Simulation summary

r²SCAN gives AuPd2CoSn2 (space group P3m1) a density of states within about 0.2 eV of the Fermi level of 0.561 states/eV per atom.
GGA-PBEsol predicts that Hf2CoCu3Al2 (space group P3m1) (-0.8% uniaxial strain along [11-20]) has a density of states within about 0.2 eV of the Fermi level of 0.527 states/eV per atom, an energy relative to the unstrained cell of 0.604 meV/atom and a uniaxial stress, positive in tension of -1.653 GPa.
HSE gives cubic Ti6RhPd (space group Pm-3, no. 200) (remark: doubtful: the average over energy may be far from the value at the Fermi level itself, and can even change the other way) a density of states within about 0.2 eV of the Fermi level of 1.016 states/eV per atom.
r2SCAN+D3(BJ) predicts that orthorhombic Hf4Ti2SiGe3 (space group Amm2, no. 38) (uniaxial strain ∥ [100]: +2.4%) has a density of states within about 0.2 eV of the Fermi level of 0.769 states/eV per atom, an energy relative to the unstrained cell of 5.969 meV/atom and a uniaxial stress, positive in tension of 4.423 GPa.
LDA gives orthorhombic FeCo5 (space group Cmmm, no. 65) a density of states within about 0.2 eV of the Fermi level of 1.132 states/eV per atom, a spin polarisation near the Fermi level of -60.09 % and a largest spin moment on one atom of 2.516 μB.
r²SCAN gives cubic Np (space group Im-3m, no. 229) a density of states within about 0.2 eV of the Fermi level of 3.239 states/eV per atom and a mean Fermi velocity of 3.008 10⁵ m/s.
rev-vdW-DF2 gives 2H-NbS2 (space group P63/mmc) (+0.75% uniaxial strain along [1-100]) a density of states within about 0.2 eV of the Fermi level of 0.910 states/eV per atom, an energy relative to the unstrained cell of 0.487 meV/atom and a uniaxial stress, positive in tension of 1.191 GPa.
LAK predicts that orthorhombic TiCuB (space group Cmcm, no. 63) has a density of states within about 0.2 eV of the Fermi level of 0.329 states/eV per atom.
GFN1-xTB (tight binding) predicts that monoclinic ordered Ge0.8Si0.2C (space group Cm, no. 8) (uniaxial strain ∥ [010]: +1%) has a density of states within about 0.2 eV of the Fermi level of 0.115 states/eV per atom.
vdW-DF gives tetragonal ordered NbW0.2Mo0.8 (space group P4/mmm, no. 123) a density of states within about 0.2 eV of the Fermi level of 0.690 states/eV per atom.
PBEsol+D3 gives HgSnBi (space group I4mm) (on the lattice of InSnBi) a density of states within about 0.2 eV of the Fermi level of 0.518 states/eV per atom and a mean Fermi velocity of 10.11 10⁵ m/s.
GGA-PBEsol predicts that tetragonal Lu2Ni4InSi3 (space group P-4m2, no. 115) has a density of states within about 0.2 eV of the Fermi level of 0.531 states/eV per atom.
GAM predicts that tetragonal NbTi4Mo5 (space group P4/mmm, no. 123) has a density of states within about 0.2 eV of the Fermi level of 1.632 states/eV per atom.
WC predicts that tetragonal MnAl (space group P4/mmm, no. 123) (uniaxial strain ∥ [110]: +1.5%) has a density of states within about 0.2 eV of the Fermi level of 0.544 states/eV per atom, a mean Fermi velocity of 4.595 10⁵ m/s, a spin polarisation near the Fermi level of -40.57 % and a largest spin moment on one atom of 2.185 μB. Measurements on unstrained MnAl (τ, P4/mmm) find an ordered moment of 1.94 μB (for Mn).
OFR2 predicts that tetragonal CaCdGa3 (space group I-4m2, no. 119) has a density of states within about 0.2 eV of the Fermi level of 0.209 states/eV per atom.
LDA gives hexagonal ordered Nb0.5Ta0.5Ir3 (space group P-6m2, no. 187) a density of states within about 0.2 eV of the Fermi level of 0.386 states/eV per atom.
rev-vdW-DF2 predicts that monoclinic NbSn2S6 (space group C2/m, no. 12) (uniaxial strain ∥ [001]: +3%) has a density of states within about 0.2 eV of the Fermi level of 0.220 states/eV per atom, an energy relative to the unstrained cell of 1.809 meV/atom and a uniaxial stress, positive in tension of 0.941 GPa.
sX-LDA predicts that orthorhombic TiMo2TaSi4 (space group Pmm2, no. 25) (under biaxial strain of +2.4% in the (100) plane) has a density of states within about 0.2 eV of the Fermi level of 0.345 states/eV per atom.
GGA-PBEsol gives tetragonal BaPdGa6 (space group P4/mmm, no. 123) (under biaxial strain of -1% in the (001) plane) (remark: doubtful) a density of states within about 0.2 eV of the Fermi level of 0.315 states/eV per atom.
r²SCAN predicts that tetragonal RuCu4Au4 (space group I4/mmm, no. 139) has a density of states within about 0.2 eV of the Fermi level of 0.564 states/eV per atom, a spin polarisation near the Fermi level of -46.26 % and a largest spin moment on one atom of 1.331 μB.
vdW-DF3-opt1 gives orthorhombic BaPbNCl (space group Pmm2, no. 25) (under 1.5 GPa) a density of states within about 0.2 eV of the Fermi level of 0.254 states/eV per atom and a mean Fermi velocity of 4.205 10⁵ m/s.
r²SCAN gives Sr2RuCuZn6 (space group C2/m) (+1% biaxial strain in the (001) plane) a density of states within about 0.2 eV of the Fermi level of 0.406 states/eV per atom, an energy relative to the unstrained cell of 0.952 meV/atom and a mean in-plane stress, positive in tension of 0.710 GPa.
LDA predicts that cubic NpAl3 (space group Pm-3m, no. 221) (uniaxial strain ∥ [110]: +4.5%) (remark: not the ground state) has a density of states within about 0.2 eV of the Fermi level of 1.879 states/eV per atom, a mean Fermi velocity of 1.160 10⁵ m/s, a spin polarisation near the Fermi level of 74.89 %, a largest spin moment on one atom of 3.343 μB, an energy relative to the unstrained cell of 15.64 meV/atom and a uniaxial stress, positive in tension of 5.884 GPa. Experiment gives unstrained NpAl3 (Pm-3m) an ordered moment of 1.3 μB (polycrystal, for Np, neutron diffraction and 237Np Mössbauer spectroscopy).
LDA predicts that tetragonal TiPd2 (space group I4/mmm, no. 139) (uniaxial strain ∥ [100]: +3%) has a density of states within about 0.2 eV of the Fermi level of 0.605 states/eV per atom and a mean Fermi velocity of 3.551 10⁵ m/s.
LDA predicts that cubic MnGe (space group P213, no. 198) (uniaxial strain ∥ [001]: -3%) has a density of states within about 0.2 eV of the Fermi level of 0.524 states/eV per atom, a spin polarisation near the Fermi level of -2.71 % and a largest spin moment on one atom of 2.192 μB. Measurements on unstrained MnGe (B20 cubic, P213) find an ordered moment of 1.83 μB (for Mn, 10 K, neutron powder diffraction).
rev-vdW-DF2 predicts that tetragonal FeCoNi4Zn2C2 (space group I4/mmm, no. 139) has a density of states within about 0.2 eV of the Fermi level of 0.539 states/eV per atom.
BEEF-vdW predicts that La4AgAuPb4 (space group Cm) has a density of states within about 0.2 eV of the Fermi level of 0.813 states/eV per atom.
OFR2 gives orthorhombic Mn2IrAl2B2 (space group Cmmm, no. 65) a density of states within about 0.2 eV of the Fermi level of 0.420 states/eV per atom, a spin polarisation near the Fermi level of 59.81 % and a largest spin moment on one atom of 0.588 μB.
r²SCAN predicts that orthorhombic Mn3Ga (space group Pmm2, no. 25) has a density of states within about 0.2 eV of the Fermi level of 0.663 states/eV per atom, a mean Fermi velocity of 3.511 10⁵ m/s, a spin polarisation near the Fermi level of -44.79 %, a shear modulus (Hill average) of 54.46 GPa, a Young's modulus (Hill average) of 132.9 GPa and a largest spin moment on one atom of 3.724 μB. In the lab, Mn3Ga (I4/mmm) shows an ordered moment of 3 μB (powder, for Mn, neutron diffraction).
vdW-DF3-opt1 predicts that rhombohedral La2Rh3Hg (space group R-3m, no. 166) has a density of states within about 0.2 eV of the Fermi level of 0.697 states/eV per atom.
r²SCAN predicts that cubic Au2PdAg (space group Fm-3m, no. 225) has a density of states within about 0.2 eV of the Fermi level of 0.269 states/eV per atom, a mean Fermi velocity of 9.699 10⁵ m/s, an elastic constant C11 of 133.3 GPa, an elastic constant C12 of 148.2 GPa and an elastic constant C44 of 77.38 GPa.
HISS gives Pd5Ag (space group C2/m) (+1% biaxial strain in the (001) plane) a density of states within about 0.2 eV of the Fermi level of 0.913 states/eV per atom.